Simulation summary

Task: estimate the RS-DDH result for strontium orthosilicate (space group #139) (at the lattice parameters of Ca2SiO4).
Answer: calculated smallest direct gap 6.914 eV

Task: estimate the r²SCAN result for MgSnN2 (space group I-42d) (-1% uniaxial strain along [100]).
Answer: calculated smallest direct gap 1.490 eV
In the lab, unstrained MgSnN2 (alloy, Fm-3m) shows a band gap of 2.3 eV.